DFT results

Compound	Space group	Case	observed	Method	Remark	Result
K5SnAs3	P2_1/c	neutral arsenic vacancy defect (6-fold site), supercell size: 36 atoms	-	HSE06 hybrid DFT	-	computed energy separation between the highest filled and lowest empty states 0.500 eV; net spin magnetization integrated over the cell 1 Bohr magnetons; maximum site-projected spin moment 0.112 Bohr magnetons
Ge3C	P3m1	(11-20) surface, 3.6 Å film	-	GGA-PBE	-	average DOS within approximately ±0.2 eV of the Fermi level 0.184 states/eV per atom
Mn2Fe3Co3	R-3m	-	-	PET-OMat-S (machine-learned potential)	-	G_VRH 85.40 GPa; Young's modulus (Voigt–Reuss–Hill average) 217.7 GPa; elastic constant C11 294.2 GPa; elastic constant C12 104.7 GPa; elastic constant C13 88.63 GPa; elastic constant C33 297.9 GPa
PbSO3	P21/m	(010) surface, 10.6 Å film	-	GGA-PBE	-	ionization potential (IP) 6.04 eV
WMoO6	Pmn21	sheet, 1 layer	-	r2SCAN meta-GGA	doubtful	electron affinity 7.11 eV
TaVN2 (100) surface	Imm2	5.7 Å thick	-	GGA-PBE	-	computed E_gap 0.00 eV
WSSe	P-3m1	-	WSSe (P3m1): optical gap 1.9 eV (film, 1 layer, 0 K, photoluminescence)	HSE06 hybrid DFT	-	computed E_gap 1.23 eV
In2TeS (100) surface	Pmn2_1	4.3 Å thick	-	HSEsol	-	computed E_gap 1.73 eV
MoVS4	P-6m2	Nb substituting for Mo, 1 in 4	-	PBE+D3(BJ)	-	average DOS within approximately ±0.4 eV of the Fermi level 0.414 states/eV per atom; spin polarisation in the vicinity of the Fermi level -19.04 %; net spin magnetization integrated over the cell 3.197 Bohr magnetons; maximum site-projected spin moment 0.759 Bohr magnetons
Ga2AlSb3	I-4m2	zinc atom occupying a gallium lattice site, doped at 1 in 10, biaxially strained by -1% in the (001) plane	-	GGA-PBEsol	-	cell parameter a 4.300 Å; lattice constant c 18.47 Å; doped-site bond distance d_avg, averaged over the 4 nearest neighbours 2.600 Å; volumetric strain based on volume per atom -0.355 %
Cd5Se4S	F222	-	-	GGA-PBE	-	cell parameter a 6.148 Å; cell length b 6.150 Å; lattice constant c 30.72 Å; ρ 5.205 g cm⁻³; average nearest-neighbour interatomic distance 2.653 Å; average distance d_avg from S to the 4 nearest atoms 2.593 Å
W4Mo	C2/m	-	-	GGA-PBEsol	-	cell parameter a 3.151 Å; cell length b 22.27 Å; lattice constant c 2.727 Å
In2AlN3	-	(100) film, about 10 Å thick (on the ordered crystal's own axes), with Sc for the outermost In	-	GGA-PBEsol	-	computed E_gap 1.43 eV
GeSiO4 (110) surface	C222_1	15.0 Å thick	-	HSE06@PBE	-	electron affinity 3.79 eV
PtTe2	-	Bi substituting for Pt in a sheet, 1 in 12	-	GGA-PBE	-	substitutional energy 1.56 eV
La2GaAlO6	R-3	germanium atom occupying a gallium lattice site, sublattice concentration 1/4	-	MACE-MPA-0 (machine-learned potential)	-	substitutional energy 1.16 eV